First-principles data

Task: estimate the ωB97X result for half-Heusler HfPtGe in F-43m.
Answer: computed minimum vertical band gap 6.277 eV

Task: estimate the HSE06 result for monoclinic Cu4SnGeS6 in Cm.
Answer: effective mass of electrons 0.17 m_0

Q: What does SevenNet-0 (machine-learned potential) give for tetragonal V4RhAu3 in I4/mmm?
A: The elastic tensor component C44 is 58.17 GPa, the ν (Hill average) is 0.391, the aggregate compressional wave velocity V_P is 4.190 km s⁻¹, the shear sound speed (polycrystalline) is 1.772 km s⁻¹ and the θ_D from elastic constants is 240.7 K.

Q: What does r2SCAN give for trigonal CaBiAsO6 in P312?
A: The volume is 13.1 A^3/atom.

Task: estimate the HSE06 result for orthorhombic SnGe4Si in Imm2 (at a pressure of 4.5 GPa).
Answer: a 4.012 Å, lattice parameter b 4.022 Å, c-axis length 17.06 Å, volumetric mass density 5.276 g/cm3, nearest-neighbor distance averaged over all atoms 2.434 Å and minimum first-shell coordination distance d_min of Sn 2.523 Å

Task: estimate the PBEsol result for B1 TaC (-1.5% uniaxial strain parallel to [111]).
Answer: electronic density of states near the Fermi level (within about 0.2 eV) 0.307 states/eV per atom, Fermi-surface average of v_F 9.580 10⁵ m/s, energy difference ΔE with respect to the unstrained lattice 3.314 meV/atom and uniaxial stress (tension positive) -6.576 GPa

Task: estimate the AM05 result for rhombohedral Ti2PtNiGe2 in R3m.
Answer: hole effective mass (harmonic mean over directions) 1.042 m_0

Q: What does AM05 give for B2 ScRu in Pm-3m?
A: The volume is 15.9 A^3/atom.
Experimentally, it has a volume of 16.43 Å³/atom (diffraction).

Task: estimate the HSE06+D3 result for orthorhombic Cl3F in Cmc21 (at a pressure of 6 GPa).
Answer: computed minimum vertical band gap 4.252 eV

Task: estimate the r²SCAN+rVV10 result for Cs2KZrOH5 in I4mm.
Answer: volume 20.1 A^3/atom

Q: What does HSE06 give for trigonal CdZn2Se3 in P3m1 (at a pressure of 3 GPa)?
A: The computed band gap E_g is 1.93 eV.

Task: estimate the r2SCAN result for rhombohedral PbSc2GeO6 in R3 (lattice fixed to that of PbSc2SnO6).
Answer: nearest-neighbor distance averaged over all atoms 2.028 Å and ⟨d_NN⟩ (Ge site, 6-fold coordination) 1.957 Å

Task: estimate the PET-OMat-S (machine-learned potential) result for trigonal BaZrV2O8 in P-3m1.
Answer: elastic tensor component C44 26.65 GPa, ν (Hill average) 0.312, aggregate compressional wave velocity V_P 5.203 km s⁻¹, shear sound speed (polycrystalline) 2.722 km s⁻¹ and θ_D from elastic constants 349.4 K

Q: What does r²SCAN+SOC give for rhombohedral La2Ge2Se in R-3m (at a pressure of 2 GPa)?
A: The electronic density of states near the Fermi level (within about 0.2 eV) is 0.339 states/eV per atom.

Task: estimate the MACE-MPA-0 (machine-learned potential) result for monoclinic Ca2HfSnO6 in C2/m.
Answer: formation energy per atom -2.97 eV/atom

Q: What does PET-OMat-S (machine-learned potential) give for cubic OsGa in Pm-3m (remark: without LO-TO splitting)?
A: The ω_max(Γ) is 194 cm⁻¹.